Computed values

TaCd₂N₃ [C2/m] (+2.4% uniaxial deformation along [100]) was studied in PET-OMAD-S (machine-learned potential), where its volume equals 12 Å³ per atom.
Y₂C₃N₆ [R3̄c] was studied in DFT (PBEsol), where its volume equals 16 Å³ per atom.
Within MACE-MPA-0 (machine-learned potential), VTa₂HfO₈ [C222] (P = 12 GPa) is found to have a volume of 12 Å³ per atom.
Within r2SCAN+D3(BJ)-ATM+SOC, NbGe₂ [I4/mmm] ((001) in-plane biaxial strain of +1.5%) is found to have a volume of 16 Å³ per atom.
In₂Ga₂P₃As [Cmm2] (Cmm2-type ordering) was studied in PET-OMAD-S (machine-learned potential), where its volume equals 23 Å³ per atom.
Within DFT (PBEsol), ScGaGe [Cmcm] is found to have a volume of 18 Å³ per atom.
In₃BN₂P₂ [P3m1] ((0001) in-plane biaxial strain of -2.4%) was studied in MS1, where its volume equals 17 Å³ per atom.
NbW₂Ge₂ [P4/mbm] was studied in DFT (PBEsol), where its volume equals 16 Å³ per atom.
Cd3ZnTe2Se2 [Pm] (P1 order with 58% unlike pairs) was studied in PET-OMAD-S (machine-learned potential), where its volume equals 29 Å³ per atom.
Within DFT (PBEsol), GaAl₂CuMo₂ [I4/mmm] is found to have a volume of 15 Å³ per atom.
Sn₅PbTe₆ [C2/m] was studied in TM (remark: doubtful: the cell isn't fully relaxed), where its volume equals 31 Å³ per atom.
Within rVV10, ScAuBrI₃ [P1] is found to have a volume of 38 Å³ per atom.
BeAg2F4 [I-42m] was studied in OFR2, where its volume equals 14 Å³ per atom.
Within r2SCAN+rVV10, GeSbTe₃ [R3m] ((0001) in-plane biaxial strain of +1.5%) is found to have a volume of 31 Å³ per atom.
Within PET-OMat-S (machine-learned potential), PdRb₂S₂ [Cmc2₁] is found to have a volume of 28 Å³ per atom.
Within r2SCAN+D3(BJ), Ga₂S₂Te [R3̄m] ((0001) in-plane biaxial strain of -1%) is found to have a volume of 21 Å³ per atom.
LaZrAs2 [R-3m] was studied in SevenNet-l3i5 (machine-learned potential), where its volume equals 24 Å³ per atom.
Within PET-OMat-S (machine-learned potential), GaZnCuSe₃ [P1] (71% unlike-species pairs, Cm ordering) is found to have a volume of 23 Å³ per atom.
Within rev-vdW-DF2, In2B2Sb3As [P3m1] is found to have a volume of 25 Å³ per atom.
HgPb₄Te₅ [I4/mmm] ((001) in-plane biaxial strain of -1%) was studied in r2SCAN meta-GGA, where its volume equals 33 Å³ per atom.
Within PET-OMat-S+D3(BJ) (machine-learned potential), C₁₀H₈N₂S₂ [P2₁/c] is found to have a volume of 10 Å³ per atom. Experiment gives C10H8N2S2 (P21/c) a volume of 10.94 Å³/atom (153 K, diffraction).
Within rVV10, C₂₄H₁₅F₆O₈PS₈ [P1̄] is found to have a volume of 11 Å³ per atom.
Within r2SCAN meta-GGA, TaNb9 [P4/mmm] is found to have a volume of 18 Å³ per atom.
AlGaInAs₃ [P3m1] was studied in PET-MAD-S 1.6 (machine-learned potential), where its volume equals 25 Å³ per atom.